DFT results

DFT (PBEsol) gives Al4ZrC4 [P-3m1] (pressurized to 16 GPa) a calculated electronic band gap of 0.00 eV. DFT (PBEsol) predicts that MgZnO2 [Pmn2_1] (-0.5% (001) biaxial strain) (remark: without LO-TO splitting) has a maximum zone-center phonon frequency (no LO-TO splitting) of 588 1/cm. rev-vdW-DF2 predicts that BP [P63/mmc] (-0.5% uniaxial strain along [1-100]) has a calculated electronic band gap of 0.00 eV. In the lab, unstrained BP (F-43m) shows a band gap of 2.0 eV (300 K). r2SCAN meta-GGA predicts that NiPdSi2 [P2_1] (+3% (100) biaxial strain) has a longest Pd bond length in the first coordination shell of 3.359 Å and a strain perpendicular to the (100) plane of -3.651 %. DFT-LDA predicts that GeSSe [Cc] (remark: doubtful: it includes the strain energy of another functional's geometry) has a ΔE relative to the I212121 configuration of 1.358 meV atom⁻¹. MACE-MPA-0 (machine-learned potential) gives InAlO3 [R32] a lowest zone-centre optic mode frequency (negative when imaginary) of 148.3 1/cm. DFT (PBEsol) gives ZrSi2O [Cmmm] a mass density of 4.657 g/cm³, an average nearest-neighbour interatomic distance of 2.240 Å, a lattice constant a of 5.180 Å, a length of lattice vector b of 6.657 Å, a c-axis lattice parameter of 6.758 Å and an average Si-site bond length (7 nearest neighbors) of 2.588 Å. r2SCAN meta-GGA predicts that Sn5Ge11 [P3m1] (at 1 GPa) has a lattice constant a of 4.189 Å, a c-axis lattice parameter of 27.50 Å, a mass density of 5.532 g/cm³, an average nearest-neighbour interatomic distance of 2.514 Å, a minimum distance from Sn to its nearest neighbors of 2.594 Å and a longest Sn bond length in the first coordination shell of 2.824 Å. DFT (PBE) gives Fe5Ni [P-6m2] (remark: not the ground state; doubtful) a ρ0λ averaged over transport directions of 6.452 10⁻¹⁶ Ω m², a ρλ figure of merit for basal-plane transport of 5.035 10⁻¹⁶ Ω m² and a (ρλ)_c of 14.75 10⁻¹⁶ Ω m². HSE06@PBE predicts that Nb2O5 [Pbam] (+1.5% biaxial strain in the (010) plane) has a calculated minimum direct band gap of 4.332 eV. When unstrained Nb2O5 (orthorhombic, Pbam) is measured, the band gap is 3.5 eV. vdW-DF-C09 predicts that PbSi5C5Sn [P3m1] (at 1 GPa) (remark: doubtful) has an electronic DOS in a window of about ±0.4 eV centered on the Fermi energy of 0.129 states/eV per atom. HSE06@PBE predicts that stannic selenide [Fd-3m] has a calculated minimum direct band gap of 1.167 eV. Measurements on SnSe2 (phase not stated) find a smallest direct gap of 1.97 eV (single crystal, 77 K, allowed direct transitions, n-type, optical absorption). MACE-MPA-0 (machine-learned potential) predicts that Ag3Sn [Pm-3m] (remark: without LO-TO splitting) has a maximum zone-center phonon frequency (no LO-TO splitting) of 118 1/cm. HSE06 hybrid DFT gives beta-Y2Si2O7 [C2/m] a calculated electronic band gap of 6.53 eV. DFT (PBE) predicts that ThCr2Si2-type BaRu2As2 [I4/mmm] (-2.25% biaxial strain in the (001) plane) has an electronic DOS in a window of about ±0.2 eV centered on the Fermi energy of 0.441 states/eV per atom, an energy relative to the unstrained structure of 11.11 meV atom⁻¹ and a half-trace of the in-plane stress tensor (compression negative) of -3.488 GPa. DFT-LDA predicts that rhombohedral indium(II) selenide has an atomic volume of 28.2 A^3/atom. DFT (PBE) gives HgZn4Se4Te [Imm2] (+2.4% biaxial strain parallel to (001), zero out-of-plane strain) an average nearest-neighbour interatomic distance of 2.580 Å, a minimum distance from Te to its nearest neighbors of 2.678 Å and a longest Te bond length in the first coordination shell of 2.679 Å. PBE+D3(BJ) gives Pt3S2Se4 [P3m1] (+1.5% (0001) biaxial strain) a strain perpendicular to the (0001) plane of -2.132 %. revPBE predicts that ideal β-cristobalite germanium oxide [Fd-3m] (pressurized to 1.5 GPa) has a calculated minimum direct band gap of 2.651 eV. When GeO2 (rutile, P42/mnm) at ambient pressure is measured, the band gap is 4.6 eV (single crystal, spectroscopic ellipsometry). HSE06+D3(BJ)-ATM gives SnSiN2O [Cc] a calculated electronic band gap of 3.77 eV. PET-MAD-S 1.6 (machine-learned potential) gives TaHfC2 [P6_3mc] (remark: doubtful: it relaxed to a cell whose proportions differ from the given one's by over 8%) a GH of 67.43 GPa, a Young's modulus (Voigt–Reuss–Hill average) of 180.8 GPa, a single-crystal elastic constant C11 of 293.2 GPa, a single-crystal elastic constant C12 of 143.3 GPa, a single-crystal elastic constant C13 of 161.4 GPa and a single-crystal elastic constant C33 of 204.7 GPa. Measurements on TaHfC2 (alloy, Fm-3m) find a Young's modulus of 523.8 GPa. DFT (PBE) predicts that TmFeB4 [Pbam] has a lattice constant a of 5.851 Å, a length of lattice vector b of 11.32 Å and a c-axis lattice parameter of 3.340 Å. r2SCAN meta-GGA gives WMo2Si6 [C222] (+2% uniaxial strain along [100]) (remark: doubtful: the gap is so narrow that the bands may be crossed or inverted) a calculated minimum direct band gap of 0.574 eV. DFT-LDA gives CoCu [Pm-3m] (on the lattice of CoPd) an electronic DOS in a window of about ±0.2 eV centered on the Fermi energy of 1.233 states/eV per atom, a Fermi velocity averaged over the Fermi surface of 2.597 10⁵ m/s, a DOS spin polarization near EF of -71.94 % and a highest spin moment of any atom of 1.566 Bohr magnetons. SevenNet-0 (machine-learned potential) gives Ba2MnFeO6 [P4/mmm] a lowest zone-centre optic mode frequency (negative when imaginary) of -123.3 1/cm. HSE06 hybrid DFT gives a two-dimensional structure of Sb2SeTe2 a calculated minimum direct band gap of 1.160 eV. r2SCAN+rVV10 gives Ba2PbHfO6 [P4/mmm] (remark: doubtful) a directionally averaged hole effective mass (harmonic mean) of 1.488 m0. rigid-ion Morse (force field) predicts that Ba4Zr3SnO12 [P4/mmm] has a lowest zone-centre optic mode frequency (negative when imaginary) of 64.60 1/cm. r2SCAN+SOC predicts that VW3 [Cmmm] (+2.4% (010) biaxial strain) has an atomic volume of 15.7 A^3/atom. PET-OMat-S (machine-learned potential) predicts that Co2Ni2SiGe [P-6m2] has a GH of 63.59 GPa, a Young's modulus (Voigt–Reuss–Hill average) of 172.6 GPa, a single-crystal elastic constant C11 of 311.2 GPa, a single-crystal elastic constant C12 of 219.5 GPa, a single-crystal elastic constant C13 of 108.3 GPa and a single-crystal elastic constant C33 of 325.4 GPa. PET-OMAD-S (machine-learned potential) gives AlB2-type hafnium diboride [P6/mmm] (pressurized to 16 GPa) a lowest zone-centre optic mode frequency (negative when imaginary) of 463.1 1/cm. PET-OMat-S (machine-learned potential) gives HfTiSi4 [Amm2] (-3% biaxial strain in the (001) plane) an atomic volume of 14.9 A^3/atom.